Simulation summary

crystal, space group, system, functional, remark, result, measured
HfTaNbC3, P4mm, "neutral C vacancy (next to 4 Nb and 2 Ta), 48-atom cell, from the pure elements", hybrid DFT (HSE06), doubtful: it includes the strain energy of another functional's geometry, ΔEf 0.2 eV, -
orthorhombic RuCo2NiPtAl5, No. 38, -, r2SCAN+rVV10, doubtful: it includes the strain energy of another functional's geometry, mixing energy relative to RuCo2Ni2Al5 and RuCo2Pt2Al5 in the Amm2 structure 16.95 meV atom⁻¹, -
rhombohedral In2ZrI6, No. 148, "two-dimensional (2D) nanosheet, 1-layer", r2SCAN+rVV10, -, theoretical band-gap energy 1.6 eV, -
tetragonal Ta2Sn, No. 139, "Pb substituting for Ta (Pb_{Ta}), 1-in-18 replacement", hybrid DFT (HSE06), doubtful: it includes the strain energy of another functional's geometry, energy of substitution 2.8 eV, -
rhombohedral Ag5Cu3(11-20) slab, No. 160, d_slab = 7.0 Å, r2SCAN+SOC, -, density of states N(E) averaged over approximately EF ± 0.2 eV 0.256 states/eV per atom, -
tetragonal indium phosphide(100) slab, No. 136, d_slab = 10.8 Å, OFR2, -, ionisation energy 5.2 eV, "InP (F-43m): ionisation energy 5.65 eV ((100) face, cleaned and annealed surface, UV photoemission)"
orthorhombic Ti3TaMo8(001) slab, No. 71, d_slab = 9.5 Å, DFT (PBEsol), -, density of states N(E) averaged over approximately EF ± 0.2 eV 1.022 states/eV per atom, -
Pb2CdSnSe4, R-3m, "neutral Se vacancy (next to 3 Cd and 3 Pb), 32-atom cell, from the pure elements", r2SCAN+SOC, doubtful: it includes the strain energy of another functional's geometry, ΔEf 2.3 eV, -
K2CdSbH, P21/m, "(010) surface, 4.8 Å film", hybrid DFT (HSE06), -, theoretical lowest direct bandgap 2.130 eV, -
trigonal Ta5Nb3C2N2, No. 156, "neutral Nb vacancy defect (Vac_{Nb}) (site 2 of 3), supercell size: 48 atoms", DFT (r2SCAN), -, density of states N(E) averaged over approximately EF ± 0.4 eV 0.385 states/eV per atom, -
monoclinic TaNbMoP3(010) slab, No. 8, d_slab = 6.5 Å, r2SCAN+SOC, -, density of states N(E) averaged over approximately EF ± 0.2 eV 0.695 states/eV per atom, -
tetragonal In3Ga3Al2P8, No. 81, "neutral Al vacancy defect (Vac_{Al}) (site 2 of 2), supercell size: 32 atoms", DFT (PBEsol), -, theoretical largest gap near EF 1.261 eV; theoretical E_LUMO − E_HOMO 0.000 eV, -
rhombohedral FeCo2Ni2, No. 166, -, DFT (r2SCAN), -, volume 11 Å³ per atom, -
trigonal ordered Cd0.5Zn0.5O, No. 156, "neutral Cd vacancy defect (Vac_{Cd}) (site 1 of 3), supercell size: 36 atoms", DFT (PBEsol), "doubtful: the moment doesn't fit the electron count, so bands are partly filled on this k-mesh", total spin magnetic moment of the cell 1.746 Bohr magnetons; maximum site-projected spin moment 0.323 Bohr magnetons, -
Ba2Zn2Al, C2/m, "Au substituting for Zn (9-fold site), 1 in 12", hybrid DFT (HSE06), doubtful: it relaxed to a cell whose proportions differ from the given one's by over 8%, density of states N(E) averaged over approximately EF ± 0.4 eV 0.672 states/eV per atom, -
monoclinic Ba2GeO2S2(010) slab, No. 11, d_slab = 12.2 Å, r2SCAN+D3(BJ), -, surface energy 0.6 J m-2, -
orthorhombic CoN2O2I, No. 62, "neutral N vacancy defect (Vac_{N}) (site 1 of 2), supercell size: 48 atoms", r2SCAN+D3(BJ), -, average outward displacement of the defect's nearest neighbors -1.268 angstrom; maximum displacement of a host atom from its unrelaxed position 1.334 angstrom, -
tetragonal Ba2Se3, No. 109, "As substituting for Se (As_{Se}) (5-fold site), 1-in-18 replacement", DFT (r2SCAN), -, energy of substitution 1.6 eV, -
hexagonal TiPd2In(10-10) slab, No. 194, d_slab = 3.8 Å, DFT (LDA), -, vacuum work function 4.6 eV, -
orthorhombic Hf2Zn2Ga(110) slab, No. 65, d_slab = 8.0 Å, optB88-vdW, -, density of states N(E) averaged over approximately EF ± 0.2 eV 0.850 states/eV per atom, -
tetragonal TiAu5Zn4, No. 123, -, DFT (PBEsol), doubtful: two programs disagree under PBEsol, magnetization M 0.1 μB per atom, -
orthorhombic Ti3AgCu4, No. 25, "neutral Ti vacancy defect (Vac_{Ti}) (next to 2 Ag, 7 Cu and 3 Ti), 32-atom supercell, elemental reference states", hybrid DFT (HSE06), doubtful: it includes the strain energy of another functional's geometry, ΔEf 1.4 eV, -
thortveitite-type In2Ge2O7, C2/m, "Mo substituting for In, 1 in 6", CAM-B3LYP, -, theoretical E_LUMO − E_HOMO 4.485 eV; total spin magnetic moment of the cell 3 Bohr magnetons; maximum site-projected spin moment 2.022 Bohr magnetons, -
hexagonal cadmium oxide, No. 176, -, PET-OMat-S (machine-learned potential), -, volume 21 Å³ per atom, CdO (Fm-3m): volume 12.94 Å³/atom (diffraction)
Mg2Zn5S7, R3m, "Li substituting for Zn (site 5 of 5), 1 in 15", PBEsol+D3(BJ), -, theoretical largest gap near EF 2.388 eV; theoretical E_LUMO − E_HOMO 0.000 eV, -
trigonal V2PdAgS4, No. 164, "neutral antisite vanadium on the Ag sublattice, supercell size: 32 atoms", PBEsol+DMFT, -, max. long-lived d moment (PM state) 3.502 Bohr magnetons; maximum short-time (τ = 0) d-shell moment 3.599 Bohr magnetons, -
Ta3WMo, C2/m, "(001) surface, 11.1 Å film", hybrid DFT (HSE06), -, vacuum work function 4.1 eV, -
trigonal Ru2Ir(10-10) slab, No. 164, d_slab = 7.0 Å, MACE-MPA-0 (machine-learned potential), -, surface energy 2.8 J m-2, -
hexagonal La3ZnAl3Si2(10-10) slab, No. 189, d_slab = 6.2 Å, r2SCAN+SOC, -, density of states N(E) averaged over approximately EF ± 0.2 eV 0.386 states/eV per atom, -
rhombohedral Cu4GaTe5(11-20) slab, No. 160, d_slab = 4.2 Å, MVS, -, theoretical band-gap energy 0.0 eV, -
A15 V3Pd, -, "Na substituting for vanadium (Na_{V}), 1-in-24 replacement", DFT (PBEsol), -, density of states N(E) averaged over approximately EF ± 0.4 eV 1.216 states/eV per atom, -
rock salt strontium polonide, -, "As substituting for Po (As_{Po}), 1-in-16 replacement", hybrid DFT (HSE06), doubtful, total spin magnetic moment of the cell 1 Bohr magnetons; maximum site-projected spin moment 0.201 Bohr magnetons, -